Simulation summary

MgNiFe4O8 (R3m), -1.6% biaxial strain in the (0001) plane by LAK (remark: not the ground state) → theoretical band gap 0.84 eV [experimental value: MgNiFe4O8 (alloy, Fd-3m): band gap = 1.85 eV (nanostructure, diffuse reflectance)]
Li2CdSiTe4 (I-4, #82), +4.5% shear, axes [100] and [001] by PBEsol → harmonic average of the effective mass of holes over crystal directions 0.408 m₀
Mo3ReS8 (P-6m2, #187), under 0.5 GPa pressure by PBE+D3(BJ) → V/N 17.0 Å³/atom
YAl3In2N6 (P3m1, #156) by PBEsol → harmonic average of the effective mass of holes over crystal directions 0.634 m₀
Ba2TiSnO6 (Amm2, #38), -1% uniaxial strain parallel to [001] by r²SCAN → a-axis length 8.106 Å, b-axis length 5.801 Å, c lattice constant 5.761 Å, density ρ 6.585 g/cm³, mean nearest-neighbour distance 2.130 Å, d_min(Ba–first shell) 2.817 Å
CoNi3Si8 (C2/m, #12) by r²SCAN → D(E) averaged from about 0.4 eV below to about 0.4 eV above EF 0.164 states/eV per atom
Cr3MoAs4 (P2/m) by PBEsol → ⟨dNN⟩ (Mo site, 8-fold coordination) 2.625 Å
Zr5Bi3P (P63/mcm), on the lattice of Zr5Bi3As by PBE → theoretical band gap 0.00 eV
Cu3Mn2SbO6 (C2/m) by PBE+U → magnetic moment 0.00 Bohr magnetons per atom
1T-SnSe2 (P-3m1), +2.25% uniaxial strain along [11-20], other dimensions held by PBE+D3(BJ) → theoretical minimum vertical band gap 0.611 eV [experimental value: unstrained SnSe2 (CdI2 type, P-3m1): smallest direct gap = 1.62 eV (single crystal, 300 K, forbidden direct transitions, optical absorption edge)]
Ba2TiPbO6 (Amm2), +1.5% biaxial strain in the (001) plane by r²SCAN → V/N 14.9 Å³/atom
SnSi4C5 (I-4, #82), under 3 GPa pressure by GFN1-xTB (tight binding) → theoretical band gap 2.03 eV
AlCo (R-3m, #166) by PBEsol → D(E) averaged from about 0.2 eV below to about 0.2 eV above EF 0.954 states/eV per atom, mean Fermi velocity ⟨vF⟩ 3.313 10⁵ m/s, spin polarisation of the electronic states near the Fermi level -22.88 %, max. atomic spin moment ms 0.604 Bohr magnetons
Pb2SnTiO6 (R3m, #160) by LDA (remark: doubtful: it includes the strain energy of another functional's geometry) → heat of formation -2.05 eV atom⁻¹
Hf5CN4 (I4/m, #87) by r²SCAN → a-axis length 7.181 Å, c lattice constant 4.527 Å, density ρ 13.66 g/cm³, mean nearest-neighbour distance 2.252 Å
hexagonal NiSe (P63/mmc), +2% biaxial strain in the (0001) plane by PET-OMat-S (machine-learned potential) → V/N 15.7 Å³/atom [experimental value: unstrained NiSe (P63/mmc): volume = 15.51 Å³/atom (diffraction)]
CaYAlO4 (I4mm, #107) by PBE → a-axis length 3.676 Å, c lattice constant 11.87 Å, density ρ 4.554 g/cm³, mean nearest-neighbour distance 2.001 Å
2H-SnS2 (P-3m1), +1% uniaxial strain along [1-100] by PET-MAD-S 1.6+D3(BJ) (machine-learned potential) → frequency of the lowest Γ-point optical mode (negative values denote imaginary frequencies) 202.3 1/cm
Sn2SSe3 (P-3m1, #164), (0001) in-plane biaxial strain of +0.5% by PBE+D3(BJ) → V/N 24.9 Å³/atom
ScInGa2O6 (R3, #146), (0001) in-plane biaxial strain of -0.75% by r²SCAN → V/N 10.8 Å³/atom
Cd4SeTe3 (Pmm2, #25) by bond-order (force field) → V/N 32.3 Å³/atom
PbSO4 (Pmn21, #31) by r²SCAN+rVV10 → theoretical minimum vertical band gap 4.729 eV
Ba2SrO3 (P-3m1, #164), under 1 GPa pressure by PBE → static dielectric constant ε0 38.7
V3MnFeGe3 (P-31m, #162) by PBE → heat of formation -0.22 eV atom⁻¹
YVB4 (Pmmm, #47) by PBEsol → density ρ 5.245 g/cm³, mean nearest-neighbour distance 1.974 Å, a-axis length 3.106 Å, b-axis length 3.405 Å, c lattice constant 5.482 Å, ⟨dNN⟩ (V site, 12-fold coordination) 2.433 Å
MgZn2PAs (P3m1, #156) by PBE0@PBE → theoretical band gap 1.49 eV
SnSiGe2 (R3m, #160), (0001) in-plane biaxial strain of -2% by PET-MAD-S 1.6 (machine-learned potential) → strain energy 8.230 meV per atom, mean biaxial stress (tension positive) -2.751 GPa
LiPSe2 (Cc, #9), at the lattice parameters of LiAsSe2 by PBE (remark: doubtful) → harmonic average of the effective mass of holes over crystal directions 0.718 m₀
Ga5P3As2 (R3m), on the lattice of Al5P3As2 by r²SCAN0+D4 → theoretical band gap 2.69 eV [experimental value: unstrained GaAs0.4P0.6 (alloy, F-43m): band gap = 2.1 eV (300 K)]
Au2CuSn3 (Cmc21, #36), (001) in-plane biaxial strain of -1% by PBE → a-axis length 4.291 Å, b-axis length 22.46 Å, c lattice constant 5.490 Å, density ρ 10.21 g/cm³, mean nearest-neighbour distance 2.758 Å, d_min(Au–first shell) 2.738 Å
Ca4Al6O13 (I-43m, #217) by rigid-ion Morse (force field) → V/N 14.6 Å³/atom [experimental value: volume = 15.12 Å³/atom (diffraction)]
In2Ge2O7 (Fd-3m, #227), under 4 GPa pressure by PBEsol → a-axis length 9.707 Å, density ρ 7.071 g/cm³, mean nearest-neighbour distance 1.942 Å, d_min(Ge–first shell) 1.882 Å, longest Ge bond length in the first coordination shell 1.882 Å, dilatation ΔV/V -1.787 %